According to DFT-HSE06, body-centered cubic Ag<sub>3</sub>PO<sub>4</sub> has an electronic part of the relative permittivity (ε<sub>el</sub>) of 3.68, a refr. index of 1.92, an optical birefringence of 0.000, a below-bandgap Fresnel reflectance of 0.099 and an electronic polarisability of 12.3 Å³ per formula unit. Experiment gives it a refractive index of 1.975 (powder, at 589 nm, grain immersion in index oils). At the DFT-r2SCAN level, Ba<sub>2</sub>Y<sub>3</sub>Si<sub>2</sub>O<sub>8</sub>F<sub>5</sub> in Pba2, orthorhombic shows a calculated bandgap energy of 5.63 eV.